Crystal & Symmetry & System & Theory & Remark & Result & measured \\
\hline
monoclinic WP2 & - & (100) in-plane biaxial strain of +1.5% & DFT (r2SCAN) & - & unit-cell edge length a 8.464 Å; unit cell dimension b 3.238 Å; cell parameter along the c axis 7.587 Å; mass per unit volume 9.058 g/cm^3; ⟨d_NN⟩ 2.396 Å; min. P–1NN distance 2.193 Å & WP2 (alpha, monoclinic OsGe2-type, C2/m): a = 8.49, b = 3.162, c = 7.456 Å (single crystal, single-crystal X-ray diffraction, on the paper's own axes); unstrained WP2 (α, C2/m): density = 9.3 g/cm³ \\
Au2In2SeS3 & Cm, #8 & - & DFT-PBEsol & - & ΔH_f -0.35 eV atom⁻¹ & - \\
NaCuHgSnSe4 & I-4 & - & vdW-DF-C09 & - & ΔH_f -0.39 eV atom⁻¹ & - \\
paramontroseite VO2 & - & shear strain of +5.4% between the [001] and [100] directions & hybrid DFT (HSE06) & - & total magnetic moment per atom 0.33 μB/atom & - \\
ordered Cs2Te0.5Se0.5 & P4/mmm, #123 & - & hybrid DFT (HSE06) & - & calculated VBM–CBM gap 2.55 eV & - \\
ThTeF2 & Pmmn, #59 & - & hybrid DFT (HSE06) & - & unit-cell edge length a 4.191 Å; unit cell dimension b 5.787 Å; cell parameter along the c axis 6.383 Å; mass per unit volume 8.529 g/cm^3; ⟨d_NN⟩ 2.653 Å; min. Te–1NN distance 3.223 Å & - \\
PtPdTl & C2/m, #12 & - & optPBE-vdW & - & N(E) within ~0.2 eV of E_F 0.353 states/eV per atom & - \\
AlB3P2As2 & P3m1, #156 & - & WC+SOC & - & N(E) within ~0.2 eV of E_F 0.151 states/eV per atom & - \\
CdHgS2 & C2 & - & HSE06+D3(BJ) & - & average volume per atom 21.4 A^3/atom & - \\
ZnIn2PbCl6 & R3, #146 & - & hybrid DFT (HSE06) & - & average electron effective mass 0.42 m0 & - \\
LaCoPt2Al2 & Cccm & - & PET-OMat-S (machine-learned potential) & - & G_H 70.32 GPa; VRH Young's modulus 179.4 GPa; maximum zone-centre vibrational frequency of the computational cell 402.6 cm-1; Poisson's ratio from the Hill-averaged bulk and shear moduli 0.276; polycrystalline longitudinal sound velocity 4.729 km s⁻¹; v_t (polycrystal) 2.633 km s⁻¹ & - \\
AgInTe2 & I-42d & at 0.5 GPa & HISS & - & average volume per atom 33.4 A^3/atom & AgInTe2 (I-42d) at ambient pressure: volume = 33.02 Å³/atom (diffraction) \\
Hf3C2P & P-3m1, #164 & - & SevenNet-0 (machine-learned potential) & - & ΔH_f -1.11 eV atom⁻¹ & - \\
MgInAlTe4 & I-4, #82 & +1% uniaxial strain parallel to [100] & DFT-PBEsol & - & low-frequency dielectric constant 11.1 & - \\
Ba4Ge3O10 & I4/mmm, #139 & +0.75% uniaxial strain parallel to [110] & DFT (r2SCAN) & - & lowest zone-center optical phonon frequency (negative if imaginary) 65.09 cm-1 & - \\
half-Heusler TiIrAs & F-43m & - & PBEsol+DMFT & - & largest long-lived d-shell local moment in the paramagnetic state 0.000 μ_B; largest instantaneous d-shell magnetic moment 1.540 μ_B & - \\
ordered PtSi0.25Ge0.75 & Pm, #6 & - & DFT (r2SCAN) & - & N(E) within ~0.4 eV of E_F 0.249 states/eV per atom; maximum zone-centre vibrational frequency of the computational cell 376.2 cm-1; energy of mixing ΔE_mix (reference states: PtSi and PtGe, both in space group Pnma) 3.347 meV per atom & - \\
PbHgTeSe & Cm, #8 & - & DFT-PBEsol & doubtful & ⟨ε_∞⟩ 11.72; directionally averaged long-wavelength refractive index 3.424 & - \\
GaAl6BN8 & F-43m, #216 & at p = 1.5 GPa & HSE06+BSE & - & refractive index n at 589 nm with electron-hole interaction 2.228 & - \\
WPt2Al & P4/mmm, #123 & with the lattice vectors of WRh2Al & DFT (LDA) & - & N(E) within ~0.2 eV of E_F 0.676 states/eV per atom; mean carrier speed at the Fermi energy 4.107 10⁵ m/s & - \\
SrAuAs & P-6m2, #187 & - & hybrid DFT (HSE06) & - & N(E) within ~0.2 eV of E_F 0.145 states/eV per atom & - \\
CuIn2PSe2 & I-4m2, #119 & at p = 2 GPa & BLYP+SOC & - & calculated VBM–CBM gap 0.00 eV & - \\
Sr2Ti2SnO8 & C2/m, #12 & - & MACE-MPA-0 (machine-learned potential) & - & ΔH_f -2.92 eV atom⁻¹ & - \\
BeCdSe2 & Pna2_1, #33 & - & DFT-PBEsol & - & ΔH_f -0.66 eV atom⁻¹ & - \\
Y2NiAuC & P4/mmm & - & r2SCAN+rVV10 & - & ΔH_f -0.66 eV atom⁻¹ & - \\
LiRh2Al & Fm-3m & - & GAM & - & ΔH_f -0.51 eV atom⁻¹ & - \\
HgIn4P4S & R3m, #160 & - & optB88-vdW & - & calculated minimum direct band gap 0.271 eV & - \\
Mo4AlGeC2 & P-6m2, #187 & - & DFT-PBEsol & - & calculated VBM–CBM gap 0.00 eV & - \\
Mg2ZnCd3Se4Te2 & P1, #1 & - & hybrid DFT (HSE06) & - & calculated VBM–CBM gap 2.09 eV & - \\
Ca2CoPtN & P4/mmm, #123 & - & PET-OMat-S (machine-learned potential) & - & bulk modulus B 89 GPa & - \\
RuW3O8 & Immm, #71 & - & DFT-PBEsol & - & bulk modulus B 285 GPa & - \\
Ti2Co & I4/mcm & - & BEEF-vdW & - & N(E) within ~0.2 eV of E_F 1.472 states/eV per atom & - \\